Task: estimate the optB88-vdW result for Mo substituting for Zr (site 1 of 4) in HfZr4TiN6 (P3m1) (1 in 16) (remark: doubtful: it includes the strain energy of another functional's geometry).
Answer: substitution energy E_sub 3.22 eV

Task: estimate the HSE06+D3 result for the V_Be[0] defect in Be2Cl3I (Cm) (calculated in a cell of 36 atoms).
Answer: greatest distance moved by any host atom 0.940 Å

Q: What does PBEsol give for the Ag_Zn defect (6-fold site) in Hf3Zn3N (Fd-3m) (1 in every 12 substituted)?
A: The substitution energy E_sub is 0.30 eV.

Q: What does optB88-vdW give for the OsSbTe(001) surface (P2_1/c) (9.2 Å thick layer)?
A: The work function Φ is 4.72 eV.

Task: estimate the PBEsol result for Ag2Cr2TiSe6 (P-31m).
Answer: θ_D from the mean sound velocity 214.9 K

Task: estimate the r2SCAN result for the Ca_Mg defect in MgW2O6 (Pmn2_1) (1 in every 4 substituted).
Answer: near-Fermi-level density of states (DOS, window half-width ≈ 0.4 eV) 0.282 states/eV per atom

Task: estimate the SG4 result for BaRhZn2 (R3m) (remark: doubtful: it includes the strain energy of another functional's geometry).
Answer: ΔH_f -0.26 eV/atom

Task: estimate the r2SCAN+D3(BJ)-ATM result for the As_S defect (site 2 of 6) in AgP2BiS6 (P-1) (1 in every 24 substituted) (remark: doubtful: it includes the strain energy of another functional's geometry).
Answer: substitution energy E_sub 1.64 eV

Task: estimate the HSE06+D3(BJ) result for a sheet of ZrSnTe4 (P2/m) (1 layer) (remark: doubtful).
Answer: near-Fermi-level density of states (DOS, window half-width ≈ 0.2 eV) 0.191 states/eV per atom

Q: What does PET-OMAD-S (machine-learned potential) give for Na4CdHgSn2Se8 (P-42m)?
A: The atomic volume is 24.5 A^3/atom.

Task: estimate the PET-OMat-S (machine-learned potential) result for the V_Ti[0] defect in K2TiWN4 (I-4) (40-atom simulation cell, with respect to the elemental phases).
Answer: defect formation enthalpy ΔH_f 10.93 eV

Task: estimate the PBEsol result for the Ag3Te(111) surface (Pm-3m) (9.8 Å thick layer).
Answer: work function Φ 4.60 eV

Q: What does RS-DDH give for Be4Si3CN8 (C2)?
A: The calculated E_g is 5.33 eV.

Task: estimate the HSE06+D3(BJ) result for the Fe_Cu defect in CuC2N3 (Cmcm) (1 in every 6 substituted) (remark: doubtful).
Answer: calculated largest eigenvalue gap in the neighborhood of the Fermi level 1.301 eV, net spin magnetic moment per cell 3 Bohr magnetons and maximum spin magnetic moment on a single atom 2.886 Bohr magnetons

Task: estimate the PBEsol result for Ga5N2P2As (Imm2) (remark: doubtful).
Answer: orientationally averaged effective hole mass (harmonic average) 0.172 m_0

Task: estimate the r2SCAN result for the (10-10) surface of Sr6ZnBi2 (P-62m) (22.9 Å film).
Answer: work function Φ 2.52 eV

Q: What does PBEsol give for the Nb_V[0] defect in NbV2Ga2 (P4/mbm) (30-atom simulation cell, with respect to the elemental phases)?
A: The defect formation enthalpy ΔH_f is -0.27 eV.

Task: estimate the PBEsol result for the V_Nb[0] defect (site 4 of 6) in Nb14WRh (Cmmm) (calculated in a cell of 32 atoms).
Answer: near-Fermi-level density of states (DOS, window half-width ≈ 0.4 eV) 1.107 states/eV per atom

Task: estimate the PBEsol result for Ru3Pt5 (P4/mmm).
Answer: atomic volume 14.4 A^3/atom

Q: What does r2SCAN+rVV10 give for the V_Co[0] defect in a sheet of CoTeMoO6 (calculated in a cell of 36 atoms) (remark: not the ground state; doubtful)?
A: The E_vac − E_VBM is 7.37 eV.

Task: estimate the HSE06 result for the V_Ge[0] defect (site 1 of 14) in Ge7Si (Pm) (calculated in a cell of 32 atoms) (remark: doubtful: the moment doesn't fit the electron count, so bands are partly filled on this k-mesh).
Answer: calculated HOMO-LUMO energy gap ΔE_HL 0.000 eV, net spin magnetic moment per cell 0.750 Bohr magnetons and maximum spin magnetic moment on a single atom 0.130 Bohr magnetons

Task: estimate the PBEsol result for the (001) surface of CuCo2As2O8 (P-1) (12.4 Å film).
Answer: work function Φ 6.04 eV

Q: What does PBEsol+DMFT give for the Sc_Zr defect in CaZrMn4Si4 (P4/mmm) (1 in every 4 substituted)?
A: The maximum long-time d-shell magnetic moment in the paramagnetic phase is 2.129 Bohr magnetons and the maximum short-time (τ = 0) d-shell moment is 2.707 Bohr magnetons.

Task: estimate the r2SCAN result for the (100) surface of LaAuAgGe2 (I-4m2) (8.7 Å film).
Answer: near-Fermi-level density of states (DOS, window half-width ≈ 0.2 eV) 0.469 states/eV per atom

Task: estimate the r2SCAN+SOC result for the As_Si defect in SrNiSi2 (R-3m) (1 in every 16 substituted) (remark: doubtful: it includes the strain energy of another functional's geometry).
Answer: substitution energy E_sub -0.12 eV

Q: What does PET-OMat-S (machine-learned potential) give for NaCl-type PuP?
A: The atomic volume is 22.6 A^3/atom.
Experimentally, PuP (Fm-3m) has a volume of 22.71 Å³/atom (diffraction).

Task: estimate the MACE-MPA-0 (machine-learned potential) result for AgGaSTe (Cc) (remark: without LO-TO splitting).
Answer: highest phonon wavenumber at q = 0 (without LO–TO splitting) 297 cm⁻¹

Task: estimate the PBEsol result for CoGaGe (Pnma).
Answer: K_0 118 GPa

Q: What does r2SCAN+rVV10 give for Fe4Ni (R-3m)?
A: The near-Fermi-level density of states (DOS, window half-width ≈ 0.2 eV) is 0.840 states/eV per atom, the spin polarisation near the Fermi level is -68.46 % and the maximum spin magnetic moment on a single atom is 2.939 Bohr magnetons.

Task: estimate the HSE12s result for a (110) film of TaNbVW (about 11 Å thick, with Ti for the outermost Nb).
Answer: work function Φ 4.79 eV

Q: What does r2SCAN give for the C_S defect (6-fold site) in Nb3S4 (P6_3/m) (1 in every 16 substituted)?
A: The near-Fermi-level density of states (DOS, window half-width ≈ 0.4 eV) is 0.396 states/eV per atom.

Task: estimate the r2SCAN result for NbMo2Pt (Ama2).
Answer: atomic volume 16.1 A^3/atom